[DFT-PBEsol] barium iron niobate [P4/mmm] (remark: not the ground state): volume = 13.1 Å³ per atom
[PET-MAD-S 1.6+D3(BJ) (machine-learned potential)] ilmenite-type magnesium metastannate [R-3]: volume = 11.2 Å³ per atom
[MACE-MPA-0 (machine-learned potential)] CuGaO2 [R3m], +1.5% biaxial strain in the (0001) plane: volume = 12.7 Å³ per atom [lab value: unstrained CuGaO2 (R-3m): volume = 11.32 Å³/atom (diffraction)]
[MACE-MPA-0 (machine-learned potential)] C2GePb [R3m] (remark: doubtful: it relaxed to a cell whose proportions differ from the given one's by over 8%): volume = 17.1 Å³ per atom
[DFT (LDA)] ReVS4 [P-6m2]: volume = 15.7 Å³ per atom
[rVV10] γ-GaSe [R3m], +0.75% biaxial strain in the (0001) plane: volume = 25.9 Å³ per atom [lab value: unstrained GaSe (P63/mmc): volume = 24.13 Å³/atom (diffraction)]
[DFT-PBE] HfMoN2 [P-3m1]: volume = 11.0 Å³ per atom
[vdW-DF-cx] ZnGeN2 [R3m], at 5 GPa: volume = 11.5 Å³ per atom [lab value: ZnGeN2 (Pna21) at ambient pressure: volume = 11.40 Å³/atom (diffraction)]